We ran DFT-PBE on tetragonal rutile SnO₂ and found that its G_VRH is 84.01 GPa, its Young's modulus E in the Hill approximation is 216.6 GPa, its second-order elastic constant C11 is 208.9 GPa, its second-order elastic constant C12 is 139.8 GPa and its second-order elastic constant C13 is 127.3 GPa. Experimentally, it has a shear modulus of 98 GPa (polycrystal, ultrasonic), a Young's modulus of 262 GPa (single crystal, Voigt-Reuss-Hill average of ultrasonic elastic constants), a C11 of 262 GPa (single crystal, ultrasonic pulse superposition), a C12 of 177.2 GPa (cassiterite (rutile structure), 298 K) and a C13 of 155.5 GPa (single crystal).

When β1-NiZn [P4/mmm] is calculated with DFT-PBEsol, the basal-plane resistivity scaling figure of merit (ρ_0λ) is 13.06 10⁻¹⁶ Ω m² and the ρ_0λ along c is 6.368 10⁻¹⁶ Ω m².

When ScInN₂ [Cm] is calculated with PET-OMAD-S (machine-learned potential), the bulk modulus B is 181 GPa.

We ran DFT-PBE on BaNiSn4 [Pnma] and found that its E_f is -0.30 eV per atom.

When NaMoO₂ [R-3m] (+2.4% biaxial strain in the (0001) plane, other dimensions held) is calculated with DFT-PBE, the N(E) within ~0.2 eV of E_F is 0.323 states/eV per atom, the average Fermi velocity is 5.699 10⁵ m/s, the E_strain is 14.21 meV atom⁻¹ and the average in-plane stress (tensile positive) is 8.357 GPa.

We ran revPBE+D3(BJ) on rhombohedral Al₄C₃ (+2.4% uniaxial strain along [1-100], other dimensions held) and found that its electron effective mass is 0.31 mₑ.

We ran DFT-PBE on orthorhombic tridymite (SiO2) [C2221] and found that its calculated band gap is 5.65 eV. In the lab, SiO2 (amorphous) shows a band gap of 9.3 eV (photoconductivity).

We ran DFT (LDA) on TiSi [Cmmm] (-2.4% uniaxial strain along [001]) and found that its min. optical phonon freq. at Γ (imag. as negative) is 153.9 cm-1.

When K₃Cl₂I [P-6m2] is calculated with DFT-PBE, the E_f is -1.80 eV per atom.

We ran RPBE on L21 FeCo₂In (+2% uniaxial strain along [111]) and found that its average Fermi velocity is 5.488 10⁵ m/s and its largest local magnetic moment (spin contribution) is 2.810 μ_B.

When KLaTe2 [R-3m] is calculated with DFT (LDA), the calculated direct gap E_g,dir is 1.807 eV.

When beta-HGaO₂ [Pmn2₁] is calculated with DFT (LDA), the calculated band gap is 3.33 eV. Experimentally, HGaO2 (α, orthorhombic, Pnma) has an optical gap of 5.27 eV (direct allowed, sol-gel film on quartz annealed at 300 C, UV-VIS absorption).

We ran DFT-PBEsol on MnFePd [I4mm] and found that its calculated band gap is 0.00 eV.

When YSc₂AlN₄ [I4/mmm] (+1% uniaxial strain along [100]) is calculated with DFT-PBEsol (remark: doubtful: the gap is so narrow that the bands may be inverted), the electron effective mass is 0.23 mₑ.

When GaAlNSb [P3m1] is calculated with DFT-PBEsol, the mean atomic volume is 18.3 Å³ per atom.

When CoFe [P-6m2] (+1% uniaxial strain along [0001]) is calculated with DFT (LDA) (remark: doubtful), the N(E) within ~0.2 eV of E_F is 1.869 states/eV per atom, the average Fermi velocity is 2.440 10⁵ m/s, the E_strain is 2.036 meV atom⁻¹ and the uniaxial stress σ (positive in tension) is 5.231 GPa.